{"formula": "cubic Mg₂Ge", "experiment": "band gap 0.57 eV (optical indirect gap)", "xc": "GW (G0W0 from PBE)", "theoretical band-gap energy [eV]": 0.56}